DFT results

The (100) surface plane of platinum nickel germanide (PtNiGe) [I-4m2] (d<sub>slab</sub> = 5.8 Å) was studied in GGA-PBE, where its surface energy equals 1.23 J/m².

The (110) surface of Fe4CoPt5 [P4/mmm] (7.6 Å film) was studied in GGA-PBEsol, where its net magnetic moment equals 1.58 μB per atom.

Within GGA-PBE, CuPt-ordered In2AsSb [R3m] (remark: doubtful) is found to have a density of states within about 0.2 eV of the Fermi level of 0.025 states/eV per atom.

Within r²SCAN, Mo<sub>Ti</sub> in titanium niobium carbide (TiNbC<sub>2</sub>) [R-3m] (site fraction 1/7) is found to have a substitution energy of 2.16 eV.

The (001) surface plane of ordered Si<sub>0.5</sub>Ge<sub>0.5</sub> [C2/c] (H-passivated thin film, t = 11.1 Å) was studied in LDA, where its electron affinity equals 3.79 eV.

Within r²SCAN, the (100) surface of Pd2InAs [Pmn21] (3.5 Å film) is found to have a density of states within about 0.2 eV of the Fermi level of 0.589 states/eV per atom.

Within HSE, an atomically thin sheet of GeSb<sub>2</sub>Se<sub>4</sub> [R3m] (1-layer) (remark: doubtful) is found to have an ionization potential of 4.97 eV.

Within r²SCAN, the (001) surface of Co2GeSi [P21] (13.5 Å film) is found to have a surface energy of 2.01 J/m².

The (010) surface plane of ordered NbAs<sub>0.5</sub>P<sub>0.5</sub> [Imm2] (d<sub>slab</sub> = 10.1 Å) was studied in GGA-PBE, where its work function equals 4.55 eV.

Within GGA-PBEsol, gold lead germanide (Au<sub>8</sub>Pb<sub>3</sub>Ge) [P-4m2] is found to have a volume of 20.5 Å³ per atom.

TaNbCN [R3m] was studied in GGA-PBEsol, where its volume equals 10.8 Å³ per atom.

Within PET-OMat-S (machine-learned potential), HfTa2Mo2WC6 [Pm] is found to have a formation energy of -0.32 eV per atom.

Within r²SCAN, MoSi2-type Hf<sub>2</sub>Cu is found to have a density of states within about 0.4 eV of the Fermi level of 0.525 states/eV per atom.

Within rev-vdW-DF2, a (010) film of TaNb3Ru4 (about 12 Å thick (on the ordered crystal's own axes), with V for the outermost Nb) is found to have a work function of 4.90 eV.

Within PBE+D3(BJ), Nb<sub>Si</sub> in ZnAl<sub>2</sub>SiO<sub>6</sub> [P-3m1] (site fraction 1/4) (remark: doubtful: the moment doesn't fit the electron count, so bands are partly filled on this k-mesh) is found to have a calculated widest gap near the Fermi level of 0.364 eV and a calculated gap between filled and empty levels of 0.000 eV.

Within GGA-PBE, a neutral In vacancy (site 3 of 3) in ScIn3O6 [R3] (30-atom cell) is found to have a mean outward shift of the defect site's first shell of neighbours of 0.235 Å and a largest shift of a host atom of 0.285 Å.

Neutral V<sub>Si</sub> (site 1 of 2) in tantalum titanium silicide (TaTi<sub>3</sub>Si<sub>4</sub>) [Pmmm] (32-atom simulation cell, with respect to the elemental phases) was studied in GGA-PBEsol (remark: doubtful: it includes the strain energy of another functional's geometry), where its formation energy equals 2.48 eV.

Within PET-OMat-S (machine-learned potential), ordered In<sub>0.5</sub>Ga<sub>0.5</sub>N [Cm] is found to have a formation energy of -0.20 eV per atom.

the Au-Ag-Cu-Sn compound Au<sub>3</sub>AgCu<sub>2</sub>Sn<sub>2</sub> [Pm] was studied in WC, where its formation energy equals -0.03 eV per atom.

The (0001) surface of InGaO3 [R-3] (14.1 Å film) was studied in GGA-PBEsol, where its surface energy equals 1.18 J/m².

Within revPBE, the (100) surface plane of Pt-Cu-Al compound PtCuAl<sub>4</sub> [I422] (d<sub>slab</sub> = 6.0 Å) (remark: doubtful) is found to have a density of states within about 0.2 eV of the Fermi level of 0.421 states/eV per atom.

Within GGA-PBEsol, the (010) surface plane of hafnium vanadium oxide (HfVO<sub>4</sub>) [Cmmm] (d<sub>slab</sub> = 13.2 Å) is found to have a surface energy of 0.62 J/m².

Within HSE, As<sub>S</sub> (next to 4 Cd) in Cd<sub>5</sub>HgS<sub>5</sub>Se [P31m] (with 6.67% arsenic) (remark: doubtful: the k-mesh, or the interpolation on it, may be too coarse) is found to have a calculated widest gap near the Fermi level of 0.727 eV.

Within GGA-PBEsol, In<sub>Ge</sub> in ZrGeO<sub>4</sub> [P4/nbm] (site fraction 1/4) is found to have a substitution energy of 2.73 eV.

The (010) surface plane of ordered Sn<sub>0.25</sub>Ge<sub>0.75</sub>Te [Cm] (d<sub>slab</sub> = 4.2 Å) was studied in GGA-PBEsol, where its mean distance to the nearest neighbour equals 2.786 Å, its distance between the film's outermost nuclei equals 2.312 Å and its shortest distance between two atoms equals 2.761 Å.

A neutral O interstitial in Li2Y [Fd-3m] (24-atom cell) was studied in r²SCAN (remark: doubtful: the average over energy may be far from the value at the Fermi level itself, and can even change the other way), where its density of states within about 0.4 eV of the Fermi level equals 0.762 states/eV per atom.

Na<sub>2</sub>SiO<sub>3</sub> [Cmc2<sub>1</sub>] was studied in GGA-PBE, where its volume equals 13.3 Å³ per atom. In the lab, it shows a volume of 12.58 Å³/atom (diffraction).

Al<sub>Sn</sub> in tin carbide (SnC<sub>7</sub>) [P-43m] (site fraction 1/4) was studied in r²SCAN (remark: doubtful), where its substitution energy equals -4.45 eV.

The (11-20) surface plane of ordered Cd<sub>0.5</sub>Zn<sub>0.5</sub>O [R3m] (d<sub>slab</sub> = 6.9 Å) was studied in LDA, where its electron affinity equals 5.21 eV.

Within rSCAN, ZrSi3O8 [Cmmm] is found to have a calculated band gap of 3.51 eV.

Within GGA-PBEsol, Mn<sub>Cr</sub> in chromium fluoride (CrF<sub>2</sub>) [P2<sub>1</sub>/c] (1-in-12 doping, with -1.2% equibiaxial strain parallel to (100)) is found to have a lattice constant a of 3.557 Å, a lattice constant b of 4.615 Å, a lattice constant c of 5.445 Å, a mean distance from the doped site to its 4 nearest neighbours of 2.036 Å and a change in volume per atom of -0.706 %.

Neutral O<sub>i</sub> in ilmenite-type MnSnO<sub>3</sub> [R-3] (supercell of 40 atoms) was studied in vdW-DF-C09, where its largest spin moment on one atom equals 4.525 μB.